crystal & space group & case & method & remark & result & observed \\
\hline
YSb & F-43m & - & r2SCAN+rVV10 & - & cell volume per atom 41.2 Å³ per atom & YSb (Fm-3m): volume 29.28 Å³/atom (diffraction) \\
hexagonal WTaC$_2$ & P-6m2 & - & r2SCAN meta-GGA & - & root-mean-square band velocity at E$_F$ 4.50 10⁵ m/s; plasma energy along the a direction 5.15 eV; ω$_p$ (E ∥ b) 5.15 eV; ω$_p$,c 2.95 eV & - \\
tetragonal Zn$_5$HgSi$_6$As$_{12}$ & I-4 & - & r2SCANh & - & calculated band-gap energy 1.87 eV & - \\
hexagonal scandium aluminate (ScAlO$_3$) & P6$_3$cm & - & r2SCAN meta-GGA & - & modulus of elasticity in shear 112 GPa; E-modulus 283 GPa & ScAlO3 (perovskite, Pnma): shear modulus 140 GPa (isotropic aggregate) \\
rhombohedral BiLa$_7$P$_3$S$_3$ & R3 & - & r2SCAN meta-GGA & - & theoretical density 5.78 g/cm3; E$_{hull}$ (compound itself excluded from the hull) 43 meV atom⁻¹; E$_{coh}$ 5.51 eV atom⁻¹; DOS(E$_F$) 0.36 per eV per atom & - \\
orthorhombic Mg$_2$GeS$_4$ & Cmcm & - & HSE06 hybrid DFT & - & calculated band-gap energy 3.57 eV & - \\
monoclinic AlLaN$_2$ & C2/c & - & HSE06 hybrid DFT & - & ion-clamped dielectric constant 5.92; lowest Γ-point optical vibrational wavenumber 54 cm-1; highest phonon frequency at Γ with the non-analytical term correction 910 cm-1 & - \\
AgCu4Ta3O12 & P-1 & - & r2SCAN+U & - & cell volume per atom 10.8 Å³ per atom & - \\
tetragonal CaZrAs$_2$O$_8$ & I-4m2 & - & DD-r2SCANH with spin-orbit coupling & - & E$_g$^dir − E$_g$ (DD-r2SCANH) 0.00 eV & - \\
VB & I41/amd & - & r2SCAN meta-GGA & - & modulus of elasticity in shear 245 GPa; E-modulus 573 GPa & - \\
Sr2HgSn & Fm-3m & - & r2SCAN meta-GGA & - & modulus of elasticity in shear 26 GPa; E-modulus 61 GPa & - \\
ZnNi2O4 & I41/amd & - & r2SCAN+U & the magnetic order is undecided & magnetic moment per atom 0.29 μ_B/atom & - \\
tetragonal Ga$_3$In$_3$Tl$_2$Te$_{14}$ & I-4 & temperature: 600, bands: hse06, doping: 19 & Boltzmann transport at a constant relaxation time (r2SCAN's bands fitted to HSE06's, with spin-orbit coupling) & - & p-type Seebeck coefficient S (10¹⁹ cm⁻³, 600 K, CRTA) 490 μV/K; transport effective mass at a hole density of 10¹⁹ cm⁻³ and 600 K 2.17 m₀; Fermi surface complexity factor at a hole concentration of 10¹⁹ cm⁻³ and 600 K 1.1; p-type power factor maximised over carrier concentration at 600 K for a 10 fs scattering time 16.8 μW/(cm K²); best-axis power factor S²σ at optimal hole doping at 600 K for a relaxation time of 10 fs 20.1 μW/(cm K²); p-type power factor anisotropy at 600 K (best-axis peak over worst-axis value at the same doping) 2.0 & - \\
hexagonal Nb$_3$C$_2$N & P6$_3$/mmc & (10-10) slab & r2SCAN meta-GGA & - & work function Φ 3.69 eV & - \\
rhombohedral BiSbAsTe$_3$SI & R3m & - & HSE06 with spin-orbit coupling & - & spin splitting at the bottom of the conduction band with the HSE06 hybrid functional 296 meV; linear spin-splitting coefficient at the conduction band minimum (HSE06) 4.17 eV Å; relative weight of the Rashba component in the HSE06 conduction-band-edge spin texture 100 %; HSE06 single-axis weight of the spin polarisation at the bottom of the conduction band 50 %; overall weight of one spin axis in the CB-edge spin texture with the HSE06 hybrid functional 50 %; valley splitting at the valence band maximum (HSE06) 0.000 meV & - \\
LiGaGeSe4 & I-4 & - & r2SCAN+rVV10 & - & E$_f$ -0.69 eV atom⁻¹ & - \\
PtGeTe & Pca21 & temperature: 600, bands: hse06, carriers: holes, doping: 19 & perturbation theory (r2SCAN) & - & high-frequency dielectric constant used as input to AMSET 25.2 & - \\
orthorhombic Zr$_3$PbCa$_2$O$_9$ & Pnma & - & r2SCAN meta-GGA & with spin-orbit coupling & E$_{hull}$ (compound itself excluded from the hull) 31 meV atom⁻¹ & - \\
cubic strontium fluoride & - & - & HSE06 hybrid DFT & - & calculated direct band gap 9.19 eV & - \\
tetragonal PtCs$_2$Te$_8$Se$_8$ & P-4b2 & - & r2SCAN+rVV10 & - & compression modulus 22 GPa & - \\
Cu2FeInSe4 & P-4m2 & - & r2SCAN meta-GGA & - & magnetic moment per atom 0.00 μ_B/atom & - \\
Cs2Hf3O6(O2) & P21/m & - & r2SCAN0 & - & calculated band-gap energy 3.43 eV & - \\
monoclinic SnBaGeSbAs & Pm & - & Boltzmann equation in r2SCAN & without scattering by electrons & κ$_L$,max/κ$_L$,min at room temperature (r2SCAN, BTE) 1.12; r2SCAN BTE phonon thermal conductivity κ$_{ph}$ in the direction of poorest heat conduction at room temperature 0.60 W m⁻¹ K⁻¹; lattice thermal conductivity (κ$_{xx}$ + κ$_{yy}$ + κ$_{zz}$)/3 at room temperature (r2SCAN, BTE) 0.65 W m⁻¹ K⁻¹ & - \\
Cu₈ZnCoTa₆O₂₄ & P1 & - & r2SCAN+U & - & largest atomic magnetic moment 2.61 μ_B; magnetization 0.00 T; energy advantage of parallel spin alignment over the best alternative arrangement -4 meV per magnetic atom & - \\
CrTiN2 & I41/amd & - & r2SCAN meta-GGA & - & magnetic moment per atom 0.56 μ_B/atom & - \\
CaNbO3 & Pnma & - & r2SCAN meta-GGA & - & room-temperature resistivity 23.9 μΩ-cm & - \\
tetragonal PtSe & P4$_2$/mmc & - & Boltzmann equation in r2SCAN & - & relative coherence contribution to the lattice thermal conductivity at room temperature (BTE, r2SCAN) 0.20 %; κ$_L$,max/κ$_L$,min at room temperature (r2SCAN, BTE) 1.15; r2SCAN BTE phonon thermal conductivity κ$_{ph}$ in the direction of poorest heat conduction at room temperature 34.49 W m⁻¹ K⁻¹; mean relative phonon linewidth at room temperature (r2SCAN) 0.3 %; lattice thermal conductivity (κ$_{xx}$ + κ$_{yy}$ + κ$_{zz}$)/3 at room temperature (r2SCAN, BTE) 37.91 W m⁻¹ K⁻¹ & - \\
trigonal SbAsSe$_3$ & P3m1 & (0001) slab & r2SCAN+rVV10 & - & surface energy γ 0.16 J m-2 & - \\
trigonal Ru$_2$SrO$_6$ & P-31m & - & HSE06 hybrid DFT & - & calculated direct band gap 2.48 eV; calculated E$_g$ (with SOC) 2.32 eV & band gap 0.4 eV (single crystal, 10 K, Ru L3 RIXS) \\
ScHfB4 & P6/mmm & (11-28) surface & r2SCAN meta-GGA & - & work function Φ 3.81 eV & - \\
cubic RhBiTe & P2$_1$3 & temperature: 300 & Boltzmann equation in r2SCAN+rVV10 & - & lattice thermal conductivity (κ$_{xx}$ + κ$_{yy}$ + κ$_{zz}$)/3 at room temperature (r2SCAN, BTE) 10.98 W m⁻¹ K⁻¹; r2SCAN BTE phonon thermal conductivity κ$_{ph}$ in the direction of poorest heat conduction at room temperature 10.98 W m⁻¹ K⁻¹; κ$_L$,max/κ$_L$,min at room temperature (r2SCAN, BTE) 1.00; average relative linewidth ⟨Γ/ω⟩ at room temperature from the r2SCAN phonon Boltzmann equation 0.35 %; relative coherence contribution to the lattice thermal conductivity at room temperature (BTE, r2SCAN) 0.76 % & - \\
tetragonal ordered Hg$_{0.5}$Zn$_{0.5}$S & I-42d & - & r2SCAN+rVV10 & - & compression modulus 71 GPa & - \\